K2TlTe6 in Imm2
functional: r2SCAN+rVV10
photon-energy span of the hyperbolic band: 1.86 eV
CIELAB chroma: 4
CIELAB L*: 81
CIELAB a*: 0.00
color coordinate b*: 4
smallest principal value of ħω_p: 0.58 eV

LiN in Immm
functional: r2SCAN meta-GGA
calculated density: 1.95 g cm⁻³
energy relative to competing phases: -42 meV per atom
crystal binding energy relative to isolated atoms: 3.57 eV atom⁻¹
total density of states (TDOS) at EF: 0.18 per eV per atom

cadmium orthoborate in Pnnm
functional: r2SCAN meta-GGA
mean atomic volume: 12 Å3/atom
lab value: volume = 11.70 Å³/atom (290 K, diffraction)

ordered In0.2Ga0.4Al0.4Sb in R3m
functional: r2SCAN+rVV10
calculated VBM–CBM gap: 0.3 eV